hexagonal TiMoSe$_{4}$ (space group P$\bar{6}$m2), $\mathrm{Nb_{Ti}}$, doped with 11.1% niobium by rev-vdW-DF2 → DOS near E$_{F}$ (about ±0.4 eV) 0.338 states/eV per atom
α-cadmium sulfate (100), d$_{slab}$ = 9.8 Å by r2SCANh+D4 → EA 4.01 eV
PVC2, sheet by optB88-vdW (remark: doubtful) → valence band maximum below the vacuum level 6.42 eV
orthorhombic ordered GeS$_{0.5}$Se$_{0.5}$ (space group Pmc2$_{1}$) by PBE+rVV10L → hole effective mass (harmonic mean over directions) 0.560 m_0
CsGaS$_{2}$-mC16 by rSCAN → calculated band gap 3.47 eV
Fe2Co3 (space group C2/m), (001) surface, 4.0 Å film by GGA-PBEsol → DOS near E$_{F}$ (about ±0.2 eV) 1.001 states/eV per atom, spin polarisation near the Fermi level -60.79 %, largest atomic spin magnetic moment 2.720 μB
δ-GaSe (space group P63mc) by PBE+D3(BJ) → a 3.772 Å, c lattice constant 31.77 Å, volumetric mass density 5.044 g/cm3, mean nearest-neighbour (NN) spacing 2.460 Å, average spacing between adjacent layers 7.944 Å [experiment: a = 3.755, c = 31.99 Å (4-layer polytype, crystal structure determination); GaSe (hexagonal, layered): density = 5.03 g/cm³]
corundum-type indium oxide (0001), d$_{slab}$ = 7.3 Å by GGA-PBE → EA 5.12 eV [experiment: In2O3 (Ia-3): electron affinity = 4.3 eV]
rhombohedral YLu$_{2}$ScO$_{6}$ (space group R3) by GGA-PBEsol → shear sound speed (polycrystalline) 3.277 km/s, θ$_{D}$^el 450.2 K
Sn2RhVTe6, sheet by r2SCAN meta-GGA (remark: doubtful: it includes the strain energy of another functional's geometry) → formation energy -0.26 eV atom⁻¹
Mg5In (space group P-62m), neutral Mg vacancy (next to 3 In and 9 Mg), 36-atom cell by LAK → DOS near E$_{F}$ (about ±0.4 eV) 0.347 states/eV per atom
cubic Zr$_{3}$TaC$_{4}$ (space group Pm$\bar{3}$m), $\mathrm{Hf_{Zr}}$, 1 in every 12 substituted by r2SCAN+SOC → substitution energy E$_{sub}$ -0.17 eV
In4As3Sb (space group Cm), neutral In vacancy (site 5 of 6), 32-atom cell, from the pure elements by r2SCAN meta-GGA → defect formation energy 2.99 eV
rutile GeO2 (space group P42/mnm), neutral F interstitial, 24-atom cell by HSE06@PBE → calculated maximum gap around the Fermi energy 3.064 eV, calculated occupied-unoccupied gap 3.064 eV, net spin magnetization integrated over the cell 1 μB, largest atomic spin magnetic moment 0.398 μB [experiment: undoped GeO2 (rutile, P42/mnm): band gap = 4.68 eV]
trigonal GeSi$_{4}$C (11$\bar{2}$0) (space group P3m1), d$_{slab}$ = 3.6 Å by MS2 → EA 4.39 eV
D0a NbNi$_{3}$ (100), d$_{slab}$ = 4.2 Å by r2SCAN meta-GGA → γ$_{surf}$ 2.36 J/m²
trigonal ordered GaP$_{0.5}$As$_{0.5}$ (11$\bar{2}$0) (space group P3m1), d$_{slab}$ = 3.9 Å by LDA+SOC → valence band maximum below the vacuum level 5.81 eV
WSeTe (space group P-3m1), sheet, 1 layer by GGA-PBE (remark: doubtful) → valence band maximum below the vacuum level 4.57 eV
ZrO2 (space group P42/nmc), (100) surface, 3.6 Å film by RPBE → EA 2.70 eV [experiment: ZrO2 (phase not stated): electron affinity = 2.5 eV]
MgHg2Te3 (space group I-4m2), (100) surface, 9.2 Å film by LAK → valence band maximum below the vacuum level 5.31 eV
triclinic WSnTe$_{2}$Se$_{2}$ (space group P$\bar{1}$) by GGA-PBEsol → DOS near E$_{F}$ (about ±0.4 eV) 0.478 states/eV per atom
rutile-type cobalt(II) fluoride (001), d$_{slab}$ = 6.4 Å by MACE-MPA-0 (machine-learned potential) → γ$_{surf}$ 0.68 J/m²
Pb4SnTeS4 (space group Cm) by GGA-PBEsol → volume per atom 26.8 Å³/atom
rock-salt magnesium sulfide (001) (space group Fm$\bar{3}$m), d$_{slab}$ = 7.8 Å by DFT-LDA → valence band maximum below the vacuum level 5.93 eV
trigonal TiPBr (space group P3m1), ultrathin sheet, 1-layer-thick film by PET-OMat-S+D3(BJ) (machine-learned potential) → formation energy -0.79 eV atom⁻¹
anti-rutile dititanium nitride (001), d$_{slab}$ = 4.5 Å by GGA-PBE → γ$_{surf}$ 2.61 J/m²
orthorhombic ordered Sn$_{0.25}$Si$_{0.75}$ (010) (space group Fmm2), 14.4 Å thick hydrogen-passivated film by RPBE → EA 3.59 eV
antifluorite magnesium germanide (111), d$_{slab}$ = 11.0 Å by HSE06+D3(BJ) → EA 2.57 eV
monoclinic Ge$_{4}$S$_{2}$TeSe (space group Pc) by LDA (VWN) → calculated band gap 0.49 eV
hexagonal Sc$_{3}$NTe$_{3}$ (space group P$\bar{6}$2m), $\mathrm{Si_{N}}$, 1 in every 4 substituted by GGA-PBE (remark: doubtful) → DOS near E$_{F}$ (about ±0.4 eV) 0.363 states/eV per atom
orthorhombic BaSn (001) (space group Cmcm), d$_{slab}$ = 14.2 Å by GGA-PBE → γ$_{surf}$ 0.48 J/m²
monoclinic ordered Na$_{0.5}$Li$_{0.5}$O$_{2}$ (110) (space group P2/m), d$_{slab}$ = 10.2 Å by GGA-PBEsol → γ$_{surf}$ 0.22 J/m²